Simulation summary

Calculations on half-Heusler HfRhAs with GGA-PBEsol yield a volume per atom of 18.1 A^3/atom. Calculations on ZrTiF4 (space group Pm) with LDA yield a volume per atom of 11.8 A^3/atom. With r²SCAN, we obtain for Mg4ZnSSe4 (space group R3m) a volume per atom of 24.8 A^3/atom. Calculations on RbNS3 (space group R3m) with HSE (remark: doubtful: it relaxed to a cell whose proportions differ from the given one's by over 8%) yield a volume per atom of 29.5 A^3/atom. Calculations on TaPt3 (space group Fmmm) with PET-OMat-S (machine-learned potential) yield a volume per atom of 15.9 A^3/atom. Experimentally, TaPt3 (Pmmn) has a volume of 15.39 Å³/atom (diffraction). Calculations on InAlS3 (space group R3c) (-1.5% uniaxial strain along [0001]) with PET-OMat-S (machine-learned potential) yield a volume per atom of 19.8 A^3/atom. With vdW-DF3-opt2, we obtain for InGa2P2As (space group I-4m2) a volume per atom of 23.1 A^3/atom. With PET-OMat-S (machine-learned potential), we obtain for LaNiO4 (space group P-1) (under uniaxial strain of -1% in the [001] direction) a volume per atom of 13.1 A^3/atom. With rVV10, we obtain for AgGaP2S6 (space group C2) a volume per atom of 21.3 A^3/atom. With GGA-PBEsol, we obtain for Sr2PbS4 (space group P21/m) a volume per atom of 26.8 A^3/atom. Calculations on ScHfV2P2 (space group I4mm) with OFR2 yield a volume per atom of 14.9 A^3/atom. With GGA-PBEsol, we obtain for IrPdGe (space group P-62m) a volume per atom of 14.8 A^3/atom. Calculations on Pd8Al (space group I4/mmm) with optPBE-vdW yield a volume per atom of 15.2 A^3/atom. With r²SCAN, we obtain for AlBP2 (space group P3m1) a volume per atom of 16.0 A^3/atom. With GGA-PBEsol, we obtain for Li2Ca2BrCl5 (space group P1) a volume per atom of 23.4 A^3/atom. With GGA-PBEsol, we obtain for Mg2Ag2Ga2SeS5 (space group P1) a volume per atom of 22.1 A^3/atom. With HSE, we obtain for HfZr4Au (space group P4/mmm) a volume per atom of 22.2 A^3/atom. Calculations on Fr4ZnP2 (space group R-3m) with optB86b-vdW yield a volume per atom of 43.4 A^3/atom. Calculations on InGa2AlP4 (space group P-4m2) with r2SCAN+D3(BJ) yield a volume per atom of 21.3 A^3/atom. Calculations on ZrO2 (space group C2/m) with PET-OMat-S+D3(BJ) (machine-learned potential) yield a volume per atom of 14.9 A^3/atom. In the lab, ZrO2 (P21/c) shows a volume of 11.88 Å³/atom (diffraction). Calculations on Zr3Ru3Ir3Al2In (space group Imm2) with MACE-MPA-0 (machine-learned potential) yield a volume per atom of 16.2 A^3/atom. Calculations on TaRh (space group P4/mmm) with HSE yield a volume per atom of 15.5 A^3/atom. Calculations on Cu4LiI5 (space group R-3m) with r²SCAN yield a volume per atom of 24.0 A^3/atom. Calculations on ordered Sn0.5Ge0.5 (space group Pmma) with GGA-PBEsol yield a volume per atom of 28.7 A^3/atom. Calculations on CaTiO3 (space group R-3) with HSE yield a volume per atom of 12.1 A^3/atom. As measured, CaTiO3 (Pnma) has a volume of 11.17 Å³/atom (298 K, diffraction). Calculations on Na2SrOsO6 (space group Fm-3m) with GGA-PBEsol yield a volume per atom of 15.3 A^3/atom. With rev-vdW-DF2, we obtain for SrMg2Sn2 (space group I4/mmm) (under uniaxial strain of +1.2% in the [110] direction) a volume per atom of 28.1 A^3/atom. Calculations on 10H-SiC (space group P3m1) (under uniaxial strain of -0.5% in the [0001] direction) with GGA-PBEsol yield a volume per atom of 10.3 A^3/atom. In experiments on unstrained SiC (P3m1), the volume is 10.34 Å³/atom (diffraction). With GGA-PBEsol, we obtain for La2Sc3P4As (space group Imm2) a volume per atom of 22.0 A^3/atom. With GGA-PBEsol, we obtain for CsAlSe3 (space group Cc) (+1.6% (001) biaxial strain) (remark: doubtful: two programs disagree under PBEsol) a volume per atom of 32.9 A^3/atom. Calculations on Sr2Zn3CdGe2Si2 (space group C2) with PET-OMAD-S (machine-learned potential) yield a volume per atom of 19.9 A^3/atom. With vdW-DF-cx, we obtain for HOF (space group P212121) (remark: doubtful: it relaxed to a cell whose proportions differ from the given one's by over 8%) a volume per atom of 9.7 A^3/atom.